DFT results

## Au5Cu3 [I4mm]
r²SCAN results
bulk modulus: 154 GPa

## AgMnTe2 [Cm]
PBEsol+DMFT results
computed bandgap energy: 0.00 eV

## CdHg5S5Se [P3m1]
GGA-PBEsol results
remark: without LO-TO splitting
maximum zone-center phonon frequency (no LO-TO splitting): 285 1/cm

## NiPt5Fe6 [Immm, #71], +1% (100) biaxial strain
GGA-PBEsol results
maximum first-shell Pt–neighbour separation r_max: 2.755 Å
strain along the (100) plane normal: -1.227 %

## Ga3NiCo2 [P4/mmm, #123], -1% (001) biaxial strain
OFR2 results
electronic density of states near the Fermi level (within about 0.2 eV): 0.431 states/eV per atom
elastic strain energy: 0.182 meV atom⁻¹
average in-plane stress (σxx + σyy)/2 (tensile > 0): -0.567 GPa

## AgAl3 [Pmmn]
r²SCAN results
V/N: 16.1 Å³ per atom

## CrVTi3N5 [R3m, #160]
GGA-PBEsol results
lattice parameter a: 2.954 Å
lattice constant c: 35.45 Å
density: 5.887 g/cc
mean NN distance: 2.065 Å

## Ta [Fd-3m]
r²SCAN results
V/N: 18.6 Å³ per atom
experiment: Ta (P-421m): volume = 18.44 Å³/atom (295 K, diffraction)

## SnBa5 [P4/mmm, #123], with the lattice vectors of Ba5Ga
PET-OMat-S (machine-learned potential) results
bulk modulus: 12 GPa

## cubic double perovskite barium ferromolybdate
r²SCAN results
lattice parameter a: 8.069 Å
density: 6.606 g/cc
mean NN distance: 2.147 Å
shortest Mo nearest-neighbour distance: 1.955 Å
maximum first-shell Mo–neighbour separation r_max: 1.955 Å
experiment: a = 8.06 Å (double perovskite)

## C5H4Cl2OS2 [C2/c, #15], with the lattice vectors of C5H4Br2OS2
HSE06+D3(BJ) results
computed bandgap energy: 4.27 eV

## CBr4 [I-42m]
TASK results
effective mass of electrons: 1.97 mₑ